{"compound": "Ti3CN2", "space_group": "P-3m1", "method": "r2SCAN", "density of states within about 0.2 eV of the Fermi energy [states/eV per atom]": 0.378}
{"compound": "Hg3S2Te(11-20) slab", "space_group": "P3m1", "system": "4.4 Å thick film", "method": "HSE06", "ionization potential (IP) [eV]": 5.8}
{"compound": "MoSSe", "space_group": "P3m1", "system": "sheet, 3 layers", "method": "PET-OMat-S+D3(BJ) (machine-learned potential)", "energy of cleavage [J/m²]": 0.6}
{"compound": "D019 Fe3Ga", "space_group": "P63/mmc", "method": "r2SCAN", "net spin moment [μ_B/atom]": 1.8}
{"compound": "TiAl", "space_group": "P-6m2", "system": "Zr atom occupying a Ti lattice site (Zr_Ti), site fraction 1/18", "method": "PBEsol", "energy of substitution [eV]": 0.1}
{"compound": "InGa4Sb5(11-20) slab", "space_group": "R3m", "system": "8.9 Å thick film", "method": "PBE", "mean nearest-neighbour distance [Å]": 2.700, "z_max − z_min of the slab's atomic positions [Å]": 7.827, "minimum nearest-neighbour distance [Å]": 2.668}
{"compound": "L21 Co2NiGe", "method": "PBEsol", "maximum atom-resolved spin moment [μ_B]": 1.017}
{"compound": "NbWSe4", "space_group": "Cm", "method": "PBE+D3(BJ)", "atomic volume [Å³/atom]": 20}
{"compound": "ScSnGeSbSe5", "space_group": "P3m1", "method": "rVV10", "a-axis lattice constant [Å]": 4.074, "c lattice constant [Å]": 16.43, "mass per unit volume [g cm⁻³]": 5.296, "mean nearest-neighbour distance [Å]": 2.818, "average distance from Se to its 3 nearest neighbors [Å]": 2.825}
{"compound": "Mg2Si", "space_group": "Fm-3m", "method": "PBE", "remark": "doubtful: it includes the strain energy of another functional's geometry", "ΔE_f [eV/atom]": -0.1, "experiment": "formation enthalpy -67 kJ/mol"}
{"compound": "SiO2", "space_group": "C2221", "system": "(110) surface, 4.3 Å film", "method": "PBE", "calculated lowest direct bandgap [eV]": 5.630, "experiment": "bulk SiO2 (P42/mnm): optical gap 8.75 eV (single crystal, 290 K, optical absorption threshold)"}
{"compound": "Si8CGe7", "space_group": "P1", "system": "neutral Si-on-Ge antisite (site 2 of 4), 32-atom cell, from the pure elements", "method": "PET-OMat-S (machine-learned potential)", "formation energy [eV]": 0.0}